Calculated properties

crystal  space group  case  lab value  method  remark  result
B2 PdCu  Pm-3m  +1.5% biaxial strain in the (110) plane  -  GGA-PBEsol  doubtful  electronic DOS in a window of about ±0.2 eV centered on the Fermi energy 0.685 states/eV per atom
hcp rhenium  -  -  -  GGA-PBEsol  -  electronic DOS in a window of about ±0.2 eV centered on the Fermi energy 0.845 states/eV per atom; average band velocity magnitude at E_F 5.571 10⁵ m/s; directionally averaged bare plasma frequency 7.763 eV; in-plane Drude plasma frequency 7.144 eV; intraband plasma frequency ω_p (E ∥ c) 8.873 eV; direction-averaged resistivity scaling figure of merit (ρ_0λ) 5.817 10⁻¹⁶ Ω m²
C15 Pt2La  Fd-3m  -  -  GGA-PBE  -  electronic DOS in a window of about ±0.2 eV centered on the Fermi energy 0.371 states/eV per atom
NbZrCN  P3m1  using the VNbCN cell parameters  -  LDA  -  electronic DOS in a window of about ±0.2 eV centered on the Fermi energy 0.205 states/eV per atom; average band velocity magnitude at E_F 5.569 10⁵ m/s
L12 scandium trialuminide  -  -  -  WC  -  electronic DOS in a window of about ±0.2 eV centered on the Fermi energy 0.314 states/eV per atom; average band velocity magnitude at E_F 7.565 10⁵ m/s
Li  Im-3m  -2.25% biaxial strain in the (111) plane, other dimensions held  unstrained Li (Im-3m): plasma energy 6.4 eV (Drude fit to optical data), plasma energy 6.4 eV (by fitting optical data)  LDA  -  electronic DOS in a window of about ±0.2 eV centered on the Fermi energy 0.487 states/eV per atom; average band velocity magnitude at E_F 8.143 10⁵ m/s; directionally averaged bare plasma frequency 6.763 eV; in-plane Drude plasma frequency 6.796 eV; intraband plasma frequency ω_p (E ∥ c) 6.698 eV; direction-averaged resistivity scaling figure of merit (ρ_0λ) 9.126 10⁻¹⁶ Ω m²
CrB-type vanadium monoboride  -  -  -  LDA  -  electronic DOS in a window of about ±0.2 eV centered on the Fermi energy 0.295 states/eV per atom; average band velocity magnitude at E_F 3.983 10⁵ m/s
ZrFe2Si2  I4/mmm  -  -  r²SCAN+rVV10  -  electronic DOS in a window of about ±0.2 eV centered on the Fermi energy 0.556 states/eV per atom
SnAgAuPd2  P3m1  using the Pd2AuInSn cell parameters  -  r²SCAN+SOC  -  electronic DOS in a window of about ±0.2 eV centered on the Fermi energy 0.394 states/eV per atom
Zn5La  P6/mmm  -  -  optB88-vdW  -  electronic DOS in a window of about ±0.2 eV centered on the Fermi energy 0.413 states/eV per atom
In3N2As  P3m1  -  -  GGA-PBEsol  -  electronic DOS in a window of about ±0.2 eV centered on the Fermi energy 0.160 states/eV per atom; directionally averaged bare plasma frequency 2.312 eV; in-plane Drude plasma frequency 2.611 eV; intraband plasma frequency ω_p (E ∥ c) 1.547 eV; direction-averaged resistivity scaling figure of merit (ρ_0λ) 49.11 10⁻¹⁶ Ω m²; (ρλ)_ab 39.69 10⁻¹⁶ Ω m²
InLi2Mg  Fm-3m  using the MgAg2In cell parameters  -  GGA-PBEsol  -  electronic DOS in a window of about ±0.2 eV centered on the Fermi energy 0.302 states/eV per atom; average band velocity magnitude at E_F 10.11 10⁵ m/s
lanthanum monotelluride  P63/mmc  -  -  PBEsol+D3(BJ)  doubtful  electronic DOS in a window of about ±0.2 eV centered on the Fermi energy 0.769 states/eV per atom
hcp scandium  -  -  -  GGA-PBE  -  electronic DOS in a window of about ±0.2 eV centered on the Fermi energy 2.023 states/eV per atom; average band velocity magnitude at E_F 2.257 10⁵ m/s
Nb2AlC MAX phase  P63/mmc  on the lattice of Nb2GaC  -  GGA-PBEsol  -  electronic DOS in a window of about ±0.2 eV centered on the Fermi energy 0.398 states/eV per atom
Ba2LaIrO6  R-3  on the lattice of Ba2LaTaO6  -  GGA-PBE  -  electronic DOS in a window of about ±0.2 eV centered on the Fermi energy 0.363 states/eV per atom; spin polarisation in the vicinity of the Fermi level -86.77 %; maximum spin magnetic moment on a single atom 1.092 μB
barium  Im-3m  at 3 gigapascals  -  GGA-PBEsol  doubtful  electronic DOS in a window of about ±0.2 eV centered on the Fermi energy 1.114 states/eV per atom
α-chromium  -  at 2 gigapascals  -  r²SCAN  -  electronic DOS in a window of about ±0.2 eV centered on the Fermi energy 0.612 states/eV per atom; average band velocity magnitude at E_F 5.714 10⁵ m/s
nickel monoaluminide  P-6m2  -  NiAl (Pm-3m): shear modulus 71.5 GPa (polycrystal, 295 K), Young's modulus 184 GPa (single crystal, aggregate average of measured single-crystal constants)  GGA-PBEsol  -  electronic DOS in a window of about ±0.2 eV centered on the Fermi energy 0.374 states/eV per atom; average band velocity magnitude at E_F 6.292 10⁵ m/s; G_VRH 77.19 GPa; Young's modulus E in the Hill approximation 199.0 GPa; elastic modulus C11 223.7 GPa; elastic modulus C12 112.8 GPa
ZrC2  P6/mmm  using the ZrB2 cell parameters  -  GGA-PBEsol  -  electronic DOS in a window of about ±0.2 eV centered on the Fermi energy 0.311 states/eV per atom; average band velocity magnitude at E_F 8.186 10⁵ m/s
Heusler SnAg2Li  -  -  -  LAK  -  electronic DOS in a window of about ±0.2 eV centered on the Fermi energy 0.248 states/eV per atom; average band velocity magnitude at E_F 11.46 10⁵ m/s
copper  -  -  -  GGA-PBE  -  electronic DOS in a window of about ±0.2 eV centered on the Fermi energy 0.305 states/eV per atom; average band velocity magnitude at E_F 10.87 10⁵ m/s
CaF2-type nickel disilicide  -  at 15 gigapascals  NiSi2 (Fm-3m) at ambient pressure: plasma energy 4.6 eV (Drude fit to optical constants)  GGA-PBEsol  -  electronic DOS in a window of about ±0.2 eV centered on the Fermi energy 0.285 states/eV per atom; average band velocity magnitude at E_F 6.072 10⁵ m/s; directionally averaged bare plasma frequency 5.357 eV; direction-averaged resistivity scaling figure of merit (ρ_0λ) 13.14 10⁻¹⁶ Ω m²
GaZr2  I4/mcm  -  -  LDA  -  electronic DOS in a window of about ±0.2 eV centered on the Fermi energy 0.872 states/eV per atom